Crystal & Symmetry & Case & Theory & Calculated direct band gap [eV] & experiment \\
\hline
zinc-blende GaP & - & - & r²SCAN & 2.283 & smallest direct gap = 2.78 eV (298 K, at zone centre) \\
SrSnS₃ & Pnma, no. 62 & +4.5% uniaxial strain along [100], other dimensions held & GGA-PBEsol & 0.998 & - \\
Ga₂Al₃As₅ & I4̄m2, no. 119 & - & HSE & 1.815 & - \\
Ge2SiN4 & Cc & -2.4% biaxial strain in the (001) plane & GLLB-SC & 4.624 & - \\
cubic perovskite PbZrO₃ & - & - & r²SCAN & 2.869 & - \\
SiSe2 & P3121 & -1% biaxial strain in the (0001) plane & GW (G0W0@PBEsol) & 2.322 & - \\
ZnSiN2 & R3m & - & GW (G0W0@PBE) & 1.807 & - \\
Ba2In2O5 & Ima2 & -2% uniaxial strain along [100] & HSE06@PBE & 2.369 & Ba2In2O5 (Ima2): optical gap = 2.94 eV (at an unstated temperature, by diffuse reflectance spectroscopy, on a polycrystal) \\
SbNb2VO10 & Pm & - & GGA-PBE & 1.191 & - \\
Ti2N2O & Cmc21 & - & GW (G0W0@PBEsol) & 3.534 & - \\
Al₄PAs₂Sb & Pmm2, no. 25 & +3% biaxial strain in the (001) plane & GW (G0W0@PBE) & 1.442 & - \\
Na₂Be₂O₃ & P2₁/c, no. 14 & +2.25% shear strain between [001] and [010] & HSE06@PBE & 6.181 & - \\
Cs₃NbO₈ & I4̄2m, no. 121 & - & GGA-PBE & 3.008 & - \\
L21 TiFe₂Sn & - & - & LAK & 0.786 & - \\
PbAl₂ZrO₆ & P3̄m1, no. 164 & - & GGA-PBE & 1.332 & - \\
LaYO3 & P21/m & - & PW91 & 4.168 & - \\